Simulation summary

[SevenNet-0 (machine-learned potential)] fluorite-type PtAl2 (Fm-3m): volume = 17.5 Å³ per atom [experimental value: volume = 17.20 Å³/atom (diffraction)]
[TPSSh] AuAgSr2O4 (C2/m): volume = 15.7 Å³ per atom
[DFT-r2SCAN] Mg3Hg4S5Se2 (R3m) (remark: without LO-TO splitting): highest optical phonon frequency at Γ = 374 cm^-1
[WC] CuAuAl2O4 (P-6m2), 1 + 1 superlattice: volume = 10.6 Å³ per atom
[DFT-r2SCAN] Sn2PbCdTe4 (P2/m): E_f = -0.35 eV per atom
[DFT-PBEsol] Na3AuSe2 (R-3c) (remark: without LO-TO splitting): highest optical phonon frequency at Γ = 248 cm^-1
[HISS] Au2Ta (I4/mmm): volume = 17.1 Å³ per atom
[WC] Al5Ru (P2/m): electronic density of states near the Fermi level (within about 0.2 eV) = 0.404 states/eV per atom
[DFT (LDA)] Cu2CdPbS2Te2 (Fmm2), at 2 GPa: electronic density of states near the Fermi level (within about 0.2 eV) = 0.313 states/eV per atom
[r2SCAN+D3(BJ)] arsenic sulfoiodide (C2/m): volume = 27.8 Å³ per atom
[DFT-r2SCAN] PbInCuTe3Se (P1): mass per unit volume = 6.173 g/cc, mean distance to the closest neighbouring atom = 2.564 Å, cell parameter a = 6.098 Å, unit-cell parameter b = 6.131 Å, c-axis lattice parameter = 7.401 Å, mean Pb-site bond distance (CN = 4) = 2.868 Å
[DFT-PBEsol] Y3MgC (Pm-3m): bulk elastic modulus = 69 GPa
[DFT-HSE06] GaIr2Sc (Fm-3m), under biaxial strain of +1% in the (110) plane (remark: without LO-TO splitting): highest optical phonon frequency at Γ = 299 cm^-1
[mBEEF] ordered BaGa0.5Al0.5 (R3m), under biaxial strain of +4.5% in the (0001) plane: electronic density of states near the Fermi level (within about 0.2 eV) = 0.531 states/eV per atom, average in-plane stress (σ_xx + σ_yy)/2 (tensile > 0) = 2.496 GPa
[DFT-r2SCAN] Be4CdS2Se3 (Imm2), uniaxially strained by -1.5% along [010] (remark: without LO-TO splitting): highest optical phonon frequency at Γ = 607 cm^-1
[DFT-PBEsol] CO2 (C2221): frequency of the lowest Γ-point optical mode (negative values denote imaginary frequencies) = -114.8 cm^-1, average high-frequency dielectric constant = 3.232, zero-frequency electronic refractive index (directional average) = 1.798 [experimental value: CO2 (solid, Pa-3): refractive index = 1.41 (at 589 nm)]
[r2SCAN+D3(BJ)] BiNaFr2H2F4 (I4/mmm): volume = 19.5 Å³ per atom
[DFT-r2SCAN] Pd3Sc2Mg (P4/mmm), at 2.5 GPa: frequency of the lowest Γ-point optical mode (negative values denote imaginary frequencies) = 85.47 cm^-1
[MACE-MPA-0 (machine-learned potential)] AgW5 (Cmmm), under biaxial strain of -1% in the (001) plane: strain-induced change in total energy = 4.361 meV/atom, average in-plane stress (σ_xx + σ_yy)/2 (tensile > 0) = -4.400 GPa
[DFT-PBEsol] Zn2Cd4SSe5 (P3m1): bulk elastic modulus = 56 GPa
[optB88-vdW] Hg2LiBSe4 (I-4), (001) plane strained biaxially by +3%, remaining dimensions unchanged: computed bandgap = 0.38 eV
[DFT-HSE06] TaInSe4 (P2/c), +2% strain along the [100] axis, no transverse cell relaxation (remark: doubtful): computed bandgap = 0.32 eV
[DFT-r2SCAN] Cd2CaCs2S4 (C2/m), uniaxially strained by +2.4% along [100]: strain-induced change in total energy = 1.994 meV/atom, axial stress under uniaxial loading (tensile positive) = 0.888 GPa
[GFN1-xTB (tight binding)] In4NP3 (R3m), under biaxial strain of +3% in the (0001) plane: strain-induced change in total energy = 15.24 meV/atom, average in-plane stress (σ_xx + σ_yy)/2 (tensile > 0) = 3.280 GPa